| formula | space group | system | theory | result | expt. |
|---|---|---|---|---|---|
| PbAl2GeO6 | #164 | - | PBE+D3(BJ) | a-axis lattice constant 3.100 Å; lattice parameter c 14.21 Å; theoretical density 6.033 g/cm3; mean nearest-neighbour distance 1.906 Å | - |
| NaLiNb2O6 | #146 | at 1.5 GPa | PBEsol | a-axis lattice constant 5.310 Å; lattice parameter c 13.74 Å; theoretical density 4.628 g/cm3; mean nearest-neighbour distance 1.954 Å; smallest first-neighbour distance of niobium 1.882 Å; longest Nb bond length in the first coordination shell 2.101 Å | - |
| ordered AlP0.5As0.5 | #156 | under uniaxial strain of +0.5% in the [11-20] direction | LDA | a-axis lattice constant 3.911 Å; lattice parameter c 19.14 Å; theoretical density 3.131 g/cm3; mean nearest-neighbour distance 2.378 Å; smallest first-neighbour distance of arsenic 2.412 Å; longest As bond length in the first coordination shell 2.434 Å | - |
| Au4InSn | #146 | - | PBEsol | a-axis lattice constant 5.501 Å; lattice parameter c 13.36 Å; theoretical density 14.54 g/cm3; mean nearest-neighbour distance 2.814 Å | - |
| ordered W0.75Mo0.25Si2 | #10 | (010) biaxial strain, ε = -1.2% | PBEsol | a-axis lattice constant 4.462 Å; cell parameter along the b axis 4.544 Å; lattice parameter c 7.739 Å; theoretical density 9.230 g/cm3; mean nearest-neighbour distance 2.563 Å; smallest first-neighbour distance of tungsten 2.571 Å | - |
| Sr2ZrRuO6 | #127 | under uniaxial strain of +2% in the [110] direction | LDA | a-axis lattice constant 5.563 Å; lattice parameter c 8.064 Å; theoretical density 6.171 g/cm3; mean nearest-neighbour distance 2.102 Å; smallest first-neighbour distance of zirconium 2.031 Å; longest Zr bond length in the first coordination shell 2.068 Å | - |
| ordered CsI0.75Br0.25 | #229 | at 6 GPa | PBE | a-axis lattice constant 8.392 Å; theoretical density 5.577 g/cm3; mean nearest-neighbour distance 3.634 Å; smallest first-neighbour distance of bromine 3.634 Å; longest Br bond length in the first coordination shell 3.634 Å; volumetric strain -24.64 % | - |
| WO3 | #204 | - | PBE | a-axis lattice constant 7.668 Å; theoretical density 6.830 g/cm3; mean nearest-neighbour distance 1.917 Å; smallest first-neighbour distance of oxygen 1.917 Å; longest O bond length in the first coordination shell 1.917 Å | WO3 (P21/c): density = 7.16 g/cm³ |
| Ge2SbGaTe5 | P3m1 | - | rev-vdW-DF2 | a-axis lattice constant 4.195 Å; lattice parameter c 16.77 Å; theoretical density 6.333 g/cm3; mean nearest-neighbour distance 2.928 Å; smallest first-neighbour distance of antimony 3.002 Å; longest Sb bond length in the first coordination shell 3.186 Å | - |
| TaO2F | #131 | - | PBE | a-axis lattice constant 3.979 Å; lattice parameter c 7.768 Å; theoretical density 6.263 g/cm3; mean nearest-neighbour distance 1.966 Å; smallest first-neighbour distance of tantalum 1.942 Å; longest Ta bond length in the first coordination shell 1.990 Å | - |
| CsTiBr3 | P63/mmc | - | PBEsol | a-axis lattice constant 7.691 Å; lattice parameter c 5.847 Å; theoretical density 4.663 g/cm3; mean nearest-neighbour distance 2.845 Å; smallest first-neighbour distance of bromine 2.633 Å; longest Br bond length in the first coordination shell 2.633 Å | a = 7.656, c = 6.357 Å (diffraction) |
| LuCuF2Cl2 | P4mm | - | PBE+D3(BJ) | a-axis lattice constant 3.663 Å; lattice parameter c 7.794 Å; theoretical density 5.515 g/cm3; mean nearest-neighbour distance 2.302 Å | - |
| GaAl2Sb3 | #156 | under uniaxial strain of +1.2% in the [0001] direction | PBE | a-axis lattice constant 4.396 Å; lattice parameter c 10.89 Å; theoretical density 4.453 g/cm3; mean nearest-neighbour distance 2.699 Å; smallest first-neighbour distance of gallium 2.699 Å; longest Ga bond length in the first coordination shell 2.709 Å | - |
| Hf6C5 | C2/m | - | r²SCAN | a-axis lattice constant 5.683 Å; cell parameter along the b axis 9.821 Å; lattice parameter c 5.684 Å; theoretical density 12.56 g/cm3; mean nearest-neighbour distance 2.238 Å; lattice parameter β (conventional cell) 109.5 ° | - |
| paraelectric LiNbO3 | #167 | - | PBEsol | a-axis lattice constant 5.183 Å; lattice parameter c 13.65 Å; theoretical density 4.638 g/cm3; mean nearest-neighbour distance 1.970 Å; smallest first-neighbour distance of lithium 1.967 Å; longest Li bond length in the first coordination shell 1.967 Å | a = 5.138, c = 13.499 Å (diffraction); LiNbO3 (point group 3m, R3c): density = 4.7 g/cm³ (single crystal) |
| TlCl | Fm-3m | - | PBE | a-axis lattice constant 6.529 Å; theoretical density 5.724 g/cm3; mean nearest-neighbour distance 3.264 Å | density = 6.37 g/cm³ (NaCl structure); TlCl (Fm-3m): a = 6.3 Å (film) |
| ordered W0.8Mo0.2C | #8 | at 5 GPa | r²SCAN | a-axis lattice constant 7.567 Å; cell parameter along the b axis 2.903 Å; lattice parameter c 9.858 Å; theoretical density 14.35 g/cm3; mean nearest-neighbour distance 2.190 Å; smallest first-neighbour distance of carbon 2.186 Å | - |
| WMoP3As | #8 | - | r²SCAN | a-axis lattice constant 11.33 Å; cell parameter along the b axis 3.198 Å; lattice parameter c 5.075 Å; theoretical density 8.083 g/cm3; mean nearest-neighbour distance 2.305 Å; lattice parameter β (conventional cell) 90.85 ° | - |
| Cs2Nb2I3Br3 | #38 | (001) biaxial strain, ε = +1% | LDA | a-axis lattice constant 5.808 Å; cell parameter along the b axis 8.067 Å; lattice parameter c 13.95 Å; theoretical density 5.449 g/cm3; mean nearest-neighbour distance 2.874 Å; smallest first-neighbour distance of bromine 2.669 Å | - |
| BaSrTiSnO6 | #99 | - | PBEsol | a-axis lattice constant 4.027 Å; lattice parameter c 8.022 Å; theoretical density 6.222 g/cm3; mean nearest-neighbour distance 2.141 Å | - |
| CsFeSe2 | #71 | FM state | PBE | a-axis lattice constant 5.621 Å; cell parameter along the b axis 7.358 Å; lattice parameter c 12.78 Å; theoretical density 4.355 g/cm3; mean nearest-neighbour distance 2.663 Å | - |
| Pb2SnTiO6 | P4/mmm | - | PBEsol | a-axis lattice constant 4.009 Å; lattice parameter c 7.962 Å; theoretical density 8.787 g/cm3; mean nearest-neighbour distance 2.130 Å | - |
| SnReS3Se | #156 | - | PBE+D3(BJ) | a-axis lattice constant 3.446 Å; lattice parameter c 23.68 Å; theoretical density 6.550 g/cm3; mean nearest-neighbour distance 2.519 Å; smallest first-neighbour distance of sulfur 2.416 Å; longest S bond length in the first coordination shell 2.586 Å | - |
| Sr2ScNbO6 | #123 | - | PBEsol | a-axis lattice constant 4.027 Å; lattice parameter c 8.095 Å; theoretical density 5.175 g/cm3; mean nearest-neighbour distance 2.124 Å | - |